Task: estimate the HSE06+D3 result for CSe2 (space group P42/mnm) (started as P42/mnm).
Answer: average volume per atom 36 Å^3/atom

Task: estimate the DFT (PBEsol) result for tetragonal Si₅C₃ (space group P4̄m2, tetragonal) (P = 6 GPa).
Answer: average volume per atom 11 Å^3/atom

Q: What does HSE06+D3 give for triclinic C₁₀H₆Cl₂N₂S₂ (space group P1̄, triclinic) (P = 4 GPa)?
A: The average volume per atom is 11 Å^3/atom.
Experiment gives C10H6Cl2N2S2 (P-1) at ambient pressure a volume of 12.72 Å³/atom (153 K, diffraction).

Task: estimate the DFT (r2SCAN) result for cubic SnAu₃ (space group Fm3̄m, cubic).
Answer: average volume per atom 19 Å^3/atom